Formula & Symmetry & System & Functional & Remark & Result & lab value \\
\hline
As$_{2}$La$_{6}$SbTe$_{3}$ & C2/m & - & PET-MAD-S 1.6 (machine-learned potential) & - & polycrystalline transverse sound velocity 2.149 km/s; θ$_{D}$ from the mean sound velocity 222.9 K & - \\
CNi$_{6}$Zn$_{2}$ & Fm$\bar{3}$m & - & MS-PBEl & - & mean density of states in a window of roughly ±0.2 eV centred on E$_{F}$ 0.217 states/eV per atom & - \\
FLi$_{4}$N & R$\bar{3}$m & - & DFT-HSE06 & - & E$_{f}$ -1.2 eV atom⁻¹ & - \\
AlGaNP & P3m1 & ε_[0001] = +1.5%, uniaxial & SCAN+rVV10 & - & E(ε) − E(0) 3.311 meV/atom; σ$_{uniaxial}$ (tensile > 0) 3.758 GPa & - \\
MoTa$_{3}$W$_{2}$ & Cmmm & - & EAM (force field) & - & average volume per atom 17 Å3/atom & - \\
zinc-blende magnesium selenide & F$\bar{4}$3m & +2.4% (111) biaxial strain, out-of-plane dimension fixed & DFT-HSE06 & - & calculated E$_{g}$^dir 3.332 eV & unstrained MgSe (zinc blende, F-43m): band gap = 4.05 eV (300 K) \\
LiTiPdGa & F-43m & - & SCAN & - & E$_{f}$ -0.7 eV atom⁻¹ & - \\
AsBi$_{3}$Se$_{6}$ & R3m & (0001) biaxial strain, ε = -1% & SevenNet-0+D3(BJ) (machine-learned potential) & - & average volume per atom 27 Å3/atom & - \\
HNa$_{2}$PS$_{4}$ & Cm & - & DFT-r2SCAN & - & average distance between Na and its 2 nearest neighbours 2.821 Å & - \\
HfGe2 & Cmcm & +0.75% biaxial strain in the (001) plane & DFT-PBEsol & - & lowest optical-branch frequency at the BZ center (negative for an imaginary mode) 77.31 cm-1 & - \\
AgHfZr & P4/nmm & - & MS2 & - & average volume per atom 20 Å3/atom & - \\
AlC$_{2}$SiTi$_{4}$ & P$\bar{6}$m2 & - & rSCAN & - & E$_{f}$ -0.9 eV atom⁻¹ & - \\
YScCu2 & P4/mmm & - & PET-MAD-S 1.6 (machine-learned potential) & - & G$_{Hill}$ 35.68 GPa; Hill Young's modulus E$_{H}$ 92.63 GPa; single-crystal elastic constant C11 122.3 GPa; single-crystal elastic constant C12 55.04 GPa; single-crystal elastic constant C13 51.15 GPa; single-crystal elastic constant C33 128.6 GPa & - \\
AlGa$_{2}$NP$_{2}$ & I$\bar{4}$m2 & ε_[001] = -3%, uniaxial & MS-PBEl & - & calculated band gap E$_{g}$ 1.2 eV & - \\
Mo$_{2}$S$_{3}$Se$_{3}$Ti & P3m1 & - & r2SCAN+rVV10 & - & compression modulus 45 GPa & - \\
PdScSn & P6$_{3}$mc & - & DFT-PBEsol & - & single-crystal elastic constant C44 43.54 GPa; free-carrier plasma energy averaged over all directions 4.262 eV; ħω_p,ab 3.366 eV; ω$_{p}$ ∥ c 5.643 eV; mean ρ$_{0}$ × λ over crystal directions 12.85 10⁻¹⁶ Ω m²; basal-plane ρλ 22.18 10⁻¹⁶ Ω m² & - \\
GaN$_{2}$Sc & P2/m & using the ScAlN$_{2}$ cell parameters & DFT-HSE06 & - & calculated E$_{g}$^dir 2.446 eV & - \\
ClFr$_{2}$I$_{4}$NbSe & I4mm & - & DFT-PBEsol & - & m$_{e}$* 0.71 mₑ & - \\
AgAuSn & F$\bar{4}$3m & - & AM05 & - & E$_{f}$ 0.0 eV atom⁻¹ & - \\
HfSnO4 & Pmmm & - & DFT (LDA) & - & E$_{f}$ -3.0 eV atom⁻¹ & - \\
zinc aluminate (ZnAl$_{2}$O$_{4}$) & Imma & - & r2SCAN+D4 & - & average volume per atom 9 Å3/atom & ZnAl2O4 (Fd-3m): volume = 9.44 Å³/atom (diffraction) \\
Cd2Zn3O5 & Imm2 & - & DFT-PBEsol & doubtful: the gap is so narrow that the bands may be crossed or inverted & calculated band gap E$_{g}$ 0.0 eV & Cd0.4Zn0.6O (alloy, wurtzite, P63mc): optical gap = 2.95 eV (direct, electrodeposited polycrystalline film, optical transmission) \\
PdV$_{8}$ & I4/mmm & - & MACE-MPA-0 (machine-learned potential) & without LO-TO splitting & highest phonon wavenumber at q = 0 (without LO–TO splitting) 264 cm-1 & - \\
Ba2TlTaO6 & Fm-3m & +0.8% uniaxial strain along [001] & DFT-PBEsol & - & calculated band gap E$_{g}$ 2.5 eV & - \\
LiTi & P4/nmm & - & rMS-RPBEl & - & average volume per atom 19 Å3/atom & - \\
AlTe & C2/m & - & PET-MAD-S 1.6+D3(BJ) (machine-learned potential) & - & average volume per atom 32 Å3/atom & - \\
RhPdZnAl & P4mm & - & DFT-r2SCAN & without LO-TO splitting & highest phonon wavenumber at q = 0 (without LO–TO splitting) 333 cm-1 & - \\
CSi$_{7}$Sn$_{2}$ & R3m & (0001) biaxial strain, ε = -1.5% & GFN1-xTB (tight binding) & - & E(ε) − E(0) 5.108 meV/atom; average in-plane stress (tensile positive) -2.334 GPa & - \\
Se & Cmcm & - & optB88-vdW & - & lowest optical-branch frequency at the BZ center (negative for an imaginary mode) 28.60 cm-1 & - \\
α-SnS & Pnma & -1% biaxial strain in the (100) plane & DFT (LDA) & - & E(ε) − E(0) 1.455 meV/atom; average in-plane stress (tensile positive) -1.038 GPa & - \\
GeMo$_{2}$Sn$_{3}$ & Fmm2 & using the Mo$_{2}$Sn$_{3}$Pb cell parameters & BEEF-vdW & - & mean density of states in a window of roughly ±0.2 eV centred on E$_{F}$ 0.509 states/eV per atom & - \\
CaGeHIn & P3m1 & - & DFT-PBEsol & - & E$_{f}$ -0.3 eV atom⁻¹ & - \\